Calculated properties

zirconium ditelluride [P-3m1, #164] (-0.75% biaxial strain in the (0001) plane) was studied in LDA+SOC, where its electronic DOS in a window of about ±0.4 eV centered on the Fermi energy equals 0.388 states/eV per atom.

In(Pb) in tetragonal perovskite lead titanate (substitution level 1/6) was studied in r²SCAN, where its net spin magnetisation per cell equals 1 μ_B and its largest single-site spin moment (m_max) equals 0.183 μ_B.

ordered GaP0.5As0.5 [Cm, #8] was studied in GGA-PBE, where its atomic volume equals 22.5 Å³ per atom.

the hafnium aluminum niobium carbide Hf2Al3NbC6 [C2, #5] was studied in r²SCAN (remark: doubtful: it includes the strain energy of another functional's geometry), where its formation energy from the elements equals -0.22 eV/atom.

Within DFT-LDA, Zr6CN5 [P2/m, #10] is found to have an electronic DOS in a window of about ±0.4 eV centered on the Fermi energy of 0.306 states/eV per atom.

Within GGA-PBE, neutral v(Li) in lithium cadmium manganese oxide Li2CdMn3O8 [R-3m, #166] (periodic cell with 28 atoms) is found to have a calculated widest band gap in the vicinity of the Fermi level of 0.862 eV and a calculated E_gap (HOMO-LUMO) of 0.000 eV.

Within GGA-PBE, As(Se) in a sheet of germanium selenide (-1% in-plane biaxial strain, 1 in 16 substituted) is found to have a cell parameter a of 3.625 Å, a vertical distance between the top and bottom atoms of 1.667 Å, an avg. dopant–NN distance (3 neighbors) of 2.506 Å and a per-atom area change ΔA/A0 of 0.000 %.

Within GGA-PBEsol, lithium metagermanate (100) [Cmc21, #36] (14.4 Å thick film) is found to have an electron affinity of 2.51 eV.

The (11-20) facet of copper gallium aluminum oxide Cu2GaAlO4 [P-3m1, #164] (7.4 Å thick film) was studied in GGA-PBE, where its valence band maximum below the vacuum level equals 4.73 eV.

barite-type KO4Cl (001) (7.3 Å thick film) was studied in GGA-PBEsol, where its average nearest-neighbor distance equals 1.685 Å, its separation of the film's two opposite outermost atomic planes equals 6.450 Å and its min. internuclear distance equals 1.444 Å.

Within GGA-PBEsol, the (001) surface of stishovite (SiO2) [P42/mnm] (6.7 Å film) is found to have a calculated E_gap of 2.36 eV. As measured, bulk SiO2 (P42/mnm) has an optical gap of 8.75 eV (single crystal, 290 K, optical absorption threshold).

Within GGA-PBE, ordered Mg0.8Zn0.2S (100) [C2/m, #12] (21.2 Å thick film) is found to have a calculated E_gap of 1.33 eV.

aluminum metaphosphate [Cc, #9] was studied in GGA-PBE, where its orientationally averaged effective hole mass (harmonic average) equals 3.010 mₑ.

AlB2N3 (100) [Imm2, #44] (5.5 Å thick film) was studied in LAK (remark: doubtful: it includes the strain energy of another functional's geometry), where its γ_surf equals 1.78 J/m2.

AlBN2 (11-20) [P3m1, #156] (4.3 Å thick film) was studied in HSE06@PBE, where its electron affinity equals 2.65 eV.

Within DFT-LDA, Ag(Mg) (site 2 of 2) in magnesium sulfide [P63mc, #186] (substitution level 1/16) is found to have a cell parameter a of 3.954 Å, a c-axis lattice parameter of 12.96 Å, an avg. dopant–NN distance (4 neighbors) of 2.458 Å and an atomic volume change ΔΩ/Ω0 of 0.018 %.

Within GGA-PBEsol, ordered InP0.5Sb0.5 (11-20) [R3m, #160] (4.4 Å thick film) is found to have a γ_surf of 0.40 J/m2.

Hg(In) (site 1 of 2) in indium gallium aluminum antimonide In2GaAl2Sb5 [Cm, #8] (16.7% Hg substitution) was studied in r²SCAN, where its calculated widest band gap in the vicinity of the Fermi level equals 0.620 eV and its calculated E_gap (HOMO-LUMO) equals 0.000 eV.

Within r²SCAN+D3(BJ), the (11-20) surface of ilmenite-type ZnGeO3 [R-3] (7.5 Å film) is found to have a γ_surf of 1.54 J/m2.

calcium diantimonide [P21/m, #11] was studied in GGA-PBE, where its formation energy from the elements equals -0.62 eV/atom.

Within GGA-PBE, the (11-20) facet of indium gallium magnesium oxide InGaMgO4 [R3m, #160] (5.1 Å thick film) is found to have an average nearest-neighbor distance of 1.963 Å, a separation of the film's two opposite outermost atomic planes of 3.600 Å and a min. internuclear distance of 1.882 Å.

WZ indium arsenide (11-20) (6.5 Å thick film) was studied in GGA-PBE, where its valence band maximum below the vacuum level equals 5.21 eV. When InAs (F-43m) is measured, the ionisation energy is 5.3 eV (photoemission threshold).

GaAl4As3Sb2 [R3m, #160] was studied in MACE-MPA-0 (machine-learned potential), where its G_Hill equals 27.21 GPa, its isotropic Young's modulus in the Voigt–Reuss–Hill (VRH) scheme equals 71.14 GPa, its C11 equals 102.5 GPa, its C12 equals 41.36 GPa, its C13 equals 37.90 GPa and its C33 equals 114.8 GPa.

Within PBE0@PBE, ferroelectric lithium tantalate [R3c, #161] is found to have a calculated smallest valence-to-conduction band gap at the same k-point of 6.408 eV. When it is measured, the smallest direct gap is 4.9 eV (298 K).